Computed values

Zr2GeSn (P3m1) was studied in PET-MAD-S 1.6 (machine-learned potential), where its energy of formation equals 0.01 eV per atom. monoclinic CMoNNb (C2, monoclinic) ((001) biaxial strain, ε∥ = -3%, ε⊥ = 0) was studied in rSCAN, where its theoretical band gap equals 0.00 eV. CdZnTe2 (P-4m2) was studied in DFT (PBE), where its theoretical smallest direct gap equals 0.954 eV. When AlO3Sc (perovskite, Pnma) at ambient pressure is measured, the density is 4.28 g/cm³. Within DFT (PBEsol), rhombohedral AlO3Sc (R-3, rhombohedral) (under 4.5 GPa) is found to have a lattice constant a of 5.006 Å, a lattice constant c of 13.58 Å, a density of 4.055 g/cm³, a mean distance to the nearest neighbour of 1.908 Å and a mean distance from the Sc site to its 6 nearest neighbours of 2.105 Å. Measurements on Br6K2Os (Fm-3m) find a volume of 30.35 Å³/atom (diffraction). Within DFT (r2SCAN), antifluorite Br6K2Os is found to have a volume of 30.8 Å³ per atom. orthorhombic F2HP (P2_12_12_1, orthorhombic) (-0.75% equibiaxial strain in (001)) was studied in r²SCAN+D3(BJ), where its hole mass (harmonic mean over directions) equals 1.105 m_e, its energy relative to the unstrained cell equals 0.525 meV/atom and its mean in-plane stress, positive in tension equals -0.252 GPa. Within PBE+U, tetragonal B2Fe2O6Sr (I4/mcm, tetragonal) is found to have a net moment of 0.00 μB per atom. Measurements on Ni3Fe (Cu3Au type, Pm-3m) find an ordered moment of 2.99 μB (for Fe, ordered state). Within DFT (PBE), Ni3Fe (Fm-3m) is found to have a mean Fermi velocity of 2.482 10⁵ m/s, a largest spin moment on one atom of 2.847 μB and an energy relative to the Pmmn structure of 95.11 meV/atom. tetragonal Ga2PdPt (P4/mmm, tetragonal) was studied in DFT (PBEsol), where its lowest optical phonon at the zone centre (negative if imaginary) equals 56.89 cm⁻¹. When Ni (Fm-3m) is measured, the ordered moment is 0.62 μB (for Ni, neutron scattering). Within optB88-vdW, Ni is found to have a density of states within about 0.2 eV of the Fermi level of 1.679 states/eV per atom, a mean Fermi velocity of 2.818 10⁵ m/s, a spin polarisation near the Fermi level of -79.91 % and a largest spin moment on one atom of 0.618 μB. Within DFT-LDA, a 2D sheet of Te2V (ε_biax = +3% in plane) is found to have a work function of 4.92 eV. In experiments on NbO2 (I41/a), the volume is 11.72 Å³/atom (diffraction). Within DFT (PBE), rutile NbO2 is found to have a volume of 12.0 Å³ per atom. Within DFT (PBE), orthorhombic GeN2Sn (Ima2, orthorhombic) ((010) biaxial strain, ε∥ = +3%, ε⊥ = 0) is found to have a mean electron mass of 0.30 electron masses. In the lab, IRb (rocksalt, Fm-3m) at ambient pressure shows a band gap of 6.1 eV. rocksalt IRb (Fm-3m, cubic) (under 1.5 GPa) was studied in GW (G₀W₀@LDA), where its theoretical band gap equals 6.04 eV. ZrTiN2 (P4/mmm) was studied in DFT (r2SCAN), where its density of states within about 0.2 eV of the Fermi level equals 0.411 states/eV per atom and its mean Fermi velocity equals 7.440 10⁵ m/s. Within DFT (PBE), orthorhombic AuCe4Cu2Pd (Pmmm, orthorhombic) is found to have a volume of 21.6 Å³ per atom. monoclinic AgFeGa4Se8 (C2, monoclinic) was studied in PET-OMat-S (machine-learned potential), where its energy of formation equals -0.44 eV per atom. trigonal Mo4S4Se3Te (P3m1, trigonal) was studied in GFN1-xTB (tight binding) (remark: doubtful: it relaxed to a cell whose proportions differ from the given one's by over 8%; without LO-TO splitting), where its top optical phonon equals 370 cm⁻¹. trigonal C2PbSi (P3m1, trigonal) (-0.5% equibiaxial strain in (10-10)) was studied in PW91, where its energy relative to the unstrained cell equals 0.722 meV/atom and its mean in-plane stress, positive in tension equals -1.594 GPa. Within DFT (PBE), Al7PAs6 (Imm2) (+1% biaxial strain in the (001) plane, other dimensions held) is found to have a mean distance to the nearest neighbour of 2.472 Å, a shortest distance from As to its first shell of neighbours of 2.490 Å and a longest distance from As to its first shell of neighbours of 2.504 Å. rhombohedral C7HfTi6 (R-3m, rhombohedral) (-4.5% equibiaxial strain in (0001)) was studied in GFN1-xTB (tight binding), where its volume equals 9.5 Å³ per atom. Within DFT (PBE), α-CdO4S (Pmn2_1, orthorhombic) (+3% equibiaxial strain in (001)) is found to have a longest distance from O to its first shell of neighbours of 1.514 Å and a strain normal to the (001) plane of -2.504 %. Within DFT-LDA, δ-Ni3Ta (remark: doubtful: it includes the strain energy of another functional's geometry) is found to have an energy of formation of -0.39 eV per atom. Within DFT (PBE), VSe2 (P-3m1) is found to have a density of states within about 0.2 eV of the Fermi level of 0.551 states/eV per atom, a spin polarisation near the Fermi level of -1.46 % and a largest spin moment on one atom of 0.753 μB. Within DFT (PBE), SnSi3 (P-4m2) (+3.6% shear strain between [100] and [001]) is found to have an energy relative to the unstrained cell of 5.426 meV/atom and a shear stress of 2.020 GPa. cristobalite-type AsBO4 (I-4, tetragonal) (+3% equibiaxial strain in (110)) was studied in DFT (PBEsol), where its theoretical band gap equals 4.28 eV. Within rigid-ion Morse (force field), cubic BaO3Ti (-4.5% equibiaxial strain in (001)) is found to have a lowest optical phonon at the zone centre (negative if imaginary) of 75.95 cm⁻¹. Within DFT-LDA, monoclinic AlGaN5ScY2 (Cm, monoclinic) (uniaxially strained by +0.75% along [100]) is found to have a theoretical band gap of 0.84 eV. trigonal CGeSiSn (P3m1, trigonal) was studied in DFT (PBE), where its density of states within about 0.4 eV of the Fermi level equals 0.185 states/eV per atom. Within DFT (PBEsol), hexagonal C2InNb (P6_3mc, hexagonal) (-1.5% equibiaxial strain in (0001)) is found to have a hole mass (harmonic mean over directions) of 0.776 m_e, an energy relative to the unstrained cell of 6.168 meV/atom and a mean in-plane stress, positive in tension of -4.321 GPa. Within SevenNet-l3i5 (machine-learned potential), cubic Ga2LiPd (Fm-3m, cubic) is found to have an energy of formation of -0.53 eV per atom. Within PET-OMAD-S (machine-learned potential), rhombohedral MoRe (R-3m, rhombohedral) is found to have an energy of formation of 0.22 eV per atom.